Crystal & Space group & System & Theory & Remark & Theoretical band gap [eV] & expt. \\
\hline
Al$_{2}$In$_{3}$P$_{3}$Sb$_{2}$ & No. 44 & -1% uniaxial strain along [100] & HSE06 & - & 1.1 & - \\
CoRh$_{7}$ & No. 225 & - & PBEsol+DMFT & not the ground state & 0.0 & - \\
NiPd$_{3}$ & No. 65 & on the lattice of PtPd3 & HSE06 & - & 0.0 & - \\
C$_{13}$H$_{10}$N$_{4}$S$_{5}$ & No. 5 & - & HSE06+D3(BJ) & - & 1.3 & - \\
C20H17ClN2O4 & P1 & at 8 GPa & evGW0@PBEsol & - & 5.0 & - \\
O$_{8}$SiWY$_{2}$ & No. 82 & - & RS-DDH & - & 5.0 & - \\
SiO2 & P21 & - & HSE06 & - & 7.4 & SiO2 (phase not stated): band gap = 9.0 eV (300 K) \\
Cs2Na3Br5 & C2/m & - & HSE06 & - & 5.0 & - \\
FeSi-type AlPt & - & - & HSEsol & - & 0.0 & band gap = 0 eV (a metal, no gap) \\
p-chloranil (C$_{6}$Cl$_{4}$O$_{2}$) & - & - & r2SCAN+D4 & - & 1.7 & - \\
C$_{4}$FeO$_{4}$ & No. 72 & - & MS-PBEl & - & 2.6 & - \\
IrAgS4 & P2/m & - & PBE0 & - & 1.2 & - \\
ditungsten boride (W$_{2}$B) & No. 140 & +3.6% shear strain between [001] and [100] & r2SCAN+SOC & - & 0.0 & unstrained W2B (I4/mcm): band gap = 0 eV (a metal, no gap) \\
CS14 & R-3m & at 2 GPa & HSE06+D3 & - & 3.5 & - \\
As$_{3}$Ga$_{2}$In$_{2}$P & No. 216 & - & LDA & - & 0.0 & - \\
CuLuTe$_{2}$ & No. 166 & - & HSE06 & - & 1.2 & - \\
CdF$_{6}$Ni & No. 148 & +1% uniaxial strain along [0001] & r2SCAN & - & 2.0 & - \\
La2Y3LuO9 & P3m1 & - & r2SCAN & - & 4.6 & - \\
C$_{52}$H$_{46}$O$_{4}$ & No. 2 & - & SG4 & - & 1.8 & - \\
PbCd3S4 & Pm & - & LC-ωPBE & - & 6.3 & - \\
GaRh & No. 198 & - & PBEsol+DMFT & - & 0.0 & - \\
Co2Cu2In2BiSb & P1 & - & PBEsol & - & 0.0 & - \\
tungsten diarsenide (WAs$_{2}$) & No. 36 & - & WC & - & 0.0 & - \\
BiO$_{4}$Sc & No. 65 & -0.5% biaxial strain in the (010) plane & HSE06 & - & 2.0 & - \\
AsBa$_{4}$Mg$_{4}$O$_{2}$P$_{3}$ & No. 38 & - & HSE06 & - & 1.0 & - \\
Hf$_{2}$Ni$_{4}$Sb$_{4}$Zr & No. 121 & - & LDA & - & 0.6 & - \\
F$_{8}$InNa$_{2}$Ni & No. 10 & on the lattice of Ag2InNiF8 & r2SCAN+rVV10 & - & 1.1 & - \\
AlGa$_{4}$InN$_{6}$ & No. 65 & -0.8% uniaxial strain along [001] & HSE06 & - & 1.4 & - \\
RbAgSiCl6 & P312 & - & HSE06 & - & 4.3 & - \\
I$_{4}$KSb & No. 12 & -0.75% biaxial strain in the (100) plane & evGW0@r2SCAN & doubtful: the k-points may have missed a band edge, or a crossing of bands & 2.9 & - \\
Cd$_{3}$MgSe$_{3}$Te & No. 25 & +1% biaxial strain in the (001) plane & r2SCAN & - & 0.0 & - \\
indium sulphide (In$_{2}$S$_{3}$) & No. 9 & -4.5% uniaxial strain along [010], other dimensions held & CAM-B3LYP & - & 5.4 & unstrained In2S3 (beta, tetragonal, I41/amd): band gap = 2.0 eV (single crystal, optical absorption) \\